Computed values

crystal, symmetry, case, observed, theory, remark, mean atomic volume [Å³/atom]
rhombohedral YSc4N5, R-3m, -, -, r²SCAN, -, 12
hexagonal CaInSn, P63/mmc, at 1.5 GPa, -, HISS, -, 26
BaSrHgSi, F-43m, -, -, r²SCAN, -, 32
zinc-blende cadmium selenide, F-43m, -, CdSe (P63mc): volume = 28.05 Å³/atom (diffraction), MACE-MPA-0+D3(BJ) (machine-learned potential), -, 29
Ag2GeS3, Cmc21, -, volume = 22.06 Å³/atom (diffraction), PET-MAD-S 1.6 (machine-learned potential), -, 22
monoclinic Ca5BiPO2, Cm, -, -, GGA-PBEsol, -, 23
tetragonal InBiSb2O8, I-4, -, -, r²SCAN, -, 13
trigonal BaSrAg2P2, P-3m1, -, -, MS2, -, 24
trigonal Yb2O2Te, P-3m1, at 3 GPa, -, r²SCAN-L, -, 17
tetragonal HfTaAg, P4/nmm, -, -, GGA-PBEsol, -, 18
monoclinic Sr2CuP2O8, C2/m, -, -, optB88-vdW, doubtful, 14
Ag8In3Sn, R3m, +2% uniaxial strain along [0001], -, GGA-PBEsol, -, 20
trigonal Ca2Al2S5, P-3m1, -, -, LDA, -, 21
orthorhombic ZrPb2, Fddd, -, -, GGA-PBEsol, -, 26
cubic KBaP, F-43m, "biaxial ε∥ = -2.4%, (110) plane", -, GGA-PBEsol, -, 35
cubic YOH, F-43m, -, -, MACE-MPA-0 (machine-learned potential), -, 12